{"compound": "MoTeS/ZrSSe van der Waals heterostructure", "method": "HSE06 with r²SCAN's spin-orbit shift", "theoretical lower sheet's gap [eV]": 1.38, "theoretical upper sheet's gap [eV]": 1.49}
{"compound": "R-3 Y6WO12(10-11) on R-3c AlF3(0001)", "method": "r²SCAN+rVV10", "work of separation [J/m²]": 2.35, "shortest distance across [Å]": 1.75, "interface dipole [eV]": -3.72}
{"compound": "Ca–CdS (10-10) interface", "method": "r²SCAN with HSE06 band edges", "remark": "this method failed a lab check: a barrier's change between two contacts on one III–V crystal; this method failed a lab check: a barrier's change between two nitrides or other such compounds on Si or Ge", "electron barrier [eV]": -0.256, "hole barrier [eV]": 2.42}
{"compound": "skippenite (Bi2TeSe2)", "method": "HSE", "theoretical band gap [eV]": 1.25, "lab value": "Bi2TeSe2 (alloy, R-3m): band gap 0.25 eV (ARPES at 10-80 K)"}
{"compound": "P63/mmc NbSe2(0001) on R-3m LaCuO2(11-20)", "method": "r²SCAN+rVV10", "remark": "this method failed a lab check: work of separation", "work of separation [J/m²]": 0.592}
{"compound": "film of hexagonal Cd (10-10) on monoclinic SrGa4O7 (100)", "method": "r²SCAN+rVV10", "shortest distance across [Å]": 2.19, "interface dipole [eV]": -1.36}
{"compound": "film of orthorhombic HfSi2 (010) on cubic TaN (100)", "method": "r²SCAN+rVV10", "work of separation [J/m²]": 2.45, "shortest distance across [Å]": 2.48, "contact potential [eV]": 1.31}
{"compound": "orthorhombic K2Se3 (110)/rhombohedral CuAlO2 (01-12) stack", "method": "r²SCAN+rVV10 with HSE06 band edges", "valence offset (film less substrate) [eV]": 0.396, "conduction offset (film less substrate) [eV]": -1.62}
{"compound": "film of cubic HfC (100) on hexagonal NbSi2 (10-10)", "method": "r²SCAN+rVV10", "work of separation [J/m²]": 2.59, "shortest distance across [Å]": 1.94, "contact potential [eV]": 0.505}
{"compound": "I41/amd MoB(001) on Pnna GeAsSe(001)", "method": "r²SCAN+rVV10", "shortest distance across [Å]": 2.13, "interface dipole [eV]": -0.0894}
{"compound": "AlN/GaN heterojunction, (0001) orientation, at the in-plane lattice constant of Al0.6875Ga0.3125N", "method": "HSE06 with spin–orbit coupling", "electron barrier from the first layer into the second [eV]": -1.39, "theoretical first layer's gap [eV]": 5.46, "theoretical second layer's gap [eV]": 3.30, "lab value": "the interface of AlN with GaN: conduction band offset 2.1 eV (AlN's edge is the higher)"}
{"compound": "orthorhombic ZrPtGe (001) on top of monoclinic YNbO4 (22-1)", "method": "r²SCAN+rVV10 with HSE06 band edges", "remark": "this method failed a lab check: a barrier's change between two metals on one substrate", "electron barrier [eV]": 0.773, "hole barrier [eV]": 4.41}